We ran DFT-LDA on a (100)-oriented surface of Ru₂USi₂ in I4/mmm, No. 139 (slab thickness = 8.2 Å) (remark: not the ground state) and found that its vacuum work function is 4.6 eV.

We ran HSE06 hybrid DFT on hexagonal CoMnGe in P6₃/mmc, No. 194 and found that its DOS near EF (about ±0.4 eV) is 0.317 states/eV per atom, its spin polarisation of the electronic states near the Fermi level is -23.58 % and its maximum site-projected spin moment is 3.972 Bohr magnetons. Measurements on it find an ordered moment of 2.4 μB (hexagonal Ni2In-type, for Mn, NMR).

When Mo₄NbTi in Cmmm, No. 65 is calculated with r2SCAN meta-GGA, the lattice parameter along the a axis is 4.469 Å, the lattice constant b is 9.610 Å, the lattice constant c is 4.471 Å, the mass density is 9.072 g cm⁻³, the mean NN distance is 2.715 Å and the shortest nearest-neighbor distance is 2.679 Å.

We ran MACE-MPA-0 (machine-learned potential) on AgSc₃CdMg in I4/mmm, No. 139 and found that its vt (polycrystal) is 2.518 km/s and its elastic-constant Debye temperature TD is 299.2 K.

We ran r2SCAN meta-GGA on Al₃Co₈B in P422, No. 89 and found that its E_f is 0.0 eV per atom.

When the neutral H interstitial in Ta₃HfC₂ in P6₃/mmc, No. 194 (48-site supercell, all Δμ = 0 relative to the elemental phases) is calculated with r2SCAN+rVV10, the E_f is -0.9 eV.

We ran DFT-LDA on the (110) surface of V2MoCr in Fm-3m (6.3 Å film) (remark: doubtful: it includes the strain energy of another functional's geometry) and found that its E_surf is 3.3 J/m2.

When Cd substituting for In in HfAu2In in Fm-3m (1 in 8) is calculated with r2SCAN meta-GGA, the DOS near EF (about ±0.4 eV) is 0.269 states/eV per atom.

We ran r2SCAN meta-GGA on Sc4Zn3Al in R-3m and found that its DOS near EF (about ±0.4 eV) is 0.653 states/eV per atom.

We ran HSE06 hybrid DFT on BaAgAlGe2 in I-4m2 and found that its DOS near EF (about ±0.4 eV) is 0.239 states/eV per atom.

When the (110) surface of Nb2WCrC2 in P4mm (8.9 Å film) is calculated with r2SCAN meta-GGA, the E_surf is 2.3 J/m2.

We ran HISS on a (110)-oriented surface of AlCoIrHf in F-43m, No. 216 (slab thickness = 6.5 Å) and found that its total magnetic moment per atom is 0.3 μ_B/atom.

When V₂Pb₃BaO₈ in Amm2, No. 38 is calculated with DFT (PBEsol), the E_f is -1.9 eV per atom.

We ran r2SCAN meta-GGA on phi-Al₁₀Mn₃ and found that its total magnetic moment per cell is 10.62 Bohr magnetons and its maximum site-projected spin moment is 2.086 Bohr magnetons.

We ran r2SCAN+D3(BJ) on HfPtS2Se2 in P3m1 and found that its lattice parameter along the a axis is 3.654 Å and its lattice constant c is 11.39 Å.

When Ti6In2N in P-3m1 is calculated with HSE06 hybrid DFT, the calculated bandgap energy is 0.0 eV.

We ran HSE06 hybrid DFT on AgCoTi₄ in P4/mmm, No. 123 (remark: doubtful: it includes the strain energy of another functional's geometry) and found that its E_f is -0.2 eV per atom.

When the (010) surface of MnFe3Co in Cmmm (9.9 Å film) is calculated with PET-OMat-S (machine-learned potential), the E_surf is 2.3 J/m2.

When a (110)-oriented surface of FeZr₃ in P4/mmm, No. 123 (slab thickness = 9.0 Å) is calculated with HSE06 hybrid DFT (remark: doubtful), the maximum site-projected spin moment is 2.417 Bohr magnetons.

We ran SOGGA11 on Cl substituting for S (next to 2 Pt and 1 Zr) in ZrPt3S3Se5 in Pm (1 in 6) and found that its calculated ε(lowest unoccupied) − ε(highest occupied) is 0.000 eV.

When Ir₂As₂TeSe in P2₁, No. 4 is calculated with vdW-DF2, the formation energy referenced to the P213 phases of IrAsTe and IrAsSe is 20.07 meV per atom.

We ran r2SCAN meta-GGA on I at the Cl position (1-fold site) in NbK₂Cl₆ in P4/mnc, No. 128 (sublattice concentration 1/24) and found that its lattice parameter along the a axis is 6.945 Å, its lattice constant c is 10.42 Å, its ⟨dNN⟩ at the dopant site is 2.784 Å and its per-atom volume change ΔV/V0 is 2.785 %.

We ran r2SCAN meta-GGA on HgPb₂O₂Cl₂ in C2/m, No. 12 and found that its lattice parameter along the a axis is 11.90 Å, its lattice constant b is 3.927 Å, its lattice constant c is 7.978 Å, its mass density is 7.646 g cm⁻³, its mean NN distance is 2.427 Å and its ∠(a, c) of the conventional cell is 123.2 deg.

We ran PBEsol+DMFT on a (001)-oriented surface of MnCa₂N₃ in P-1, No. 2 (slab thickness = 17.3 Å) and found that its maximum long-time d-shell magnetic moment in the paramagnetic phase is 1.033 Bohr magnetons and its maximum equal-time d-shell moment is 2.029 Bohr magnetons.